Calculations on Ge1 Si2 Sn2 (space group R3m, No. 160) (-2.4% [0001] uniaxial strain, lateral dimensions fixed) with DFT-PBEsol (remark: without LO-TO splitting) yield a highest zone-center phonon of 400 cm⁻¹.
With r2SCAN+D3(BJ), we obtain for Mo3 S4 Se2 Te2 W1 (space group P3m1, No. 156) (remark: without LO-TO splitting) a highest zone-center phonon of 452 cm⁻¹.
With DFT-HSE06, we obtain for Au4GeBi2S (space group I4/mmm) (remark: without LO-TO splitting) a highest zone-center phonon of 173 cm⁻¹.
Calculations on IrRhCdGa (space group F-43m) with LDA+SOC (remark: without LO-TO splitting) yield a highest zone-center phonon of 218 cm⁻¹.
Calculations on Au1 Cs5 O2 Te1 (space group P4/mmm, No. 123) with DFT (LDA) (remark: without LO-TO splitting) yield a highest zone-center phonon of 600 cm⁻¹.
Calculations on As1 In4 P1 Sb2 (space group I-4, No. 82) (-1% strain applied along the [001] axis) with DFT-PBEsol (remark: without LO-TO splitting) yield a highest zone-center phonon of 299 cm⁻¹.
With optPBE-vdW, we obtain for the tantalum oxide Ta2O5 (space group Cmmm, No. 65) (at 3 GPa) (remark: without LO-TO splitting) a highest zone-center phonon of 857 cm⁻¹.
In the lab, unstrained BaO (Fm-3m) shows a highest zone-centre phonon of 146 cm⁻¹ (infrared TO mode). Calculations on NiAs-type BaO (space group P63/mmc) (-1% biaxial strain in the (10-10) plane) with vdW-DF2 (remark: without LO-TO splitting) yield a highest zone-center phonon of 412 cm⁻¹.
With PET-MAD-S 1.6 (machine-learned potential), we obtain for intermetallic TaMoPt4 (space group Pmmm, No. 47) (remark: without LO-TO splitting) a highest zone-center phonon of 193 cm⁻¹.
With DFT-PBEsol, we obtain for Li1 N1 S1 Th1 (space group R-3m, No. 166) (remark: without LO-TO splitting) a highest zone-center phonon of 563 cm⁻¹.
With DFT-PBEsol, we obtain for V6Mo3ZnSn2 (space group Immm) (on the lattice of V6Mo3Al2Zn) (remark: without LO-TO splitting) a highest zone-center phonon of 302 cm⁻¹.
Calculations on the calcium aluminum telluride Ca3Al2Te6 (space group R3, No. 146) (ε_biax = -3% in the (0001) plane, all other strains zero) with DFT-r2SCAN (remark: without LO-TO splitting) yield a highest zone-center phonon of 348 cm⁻¹.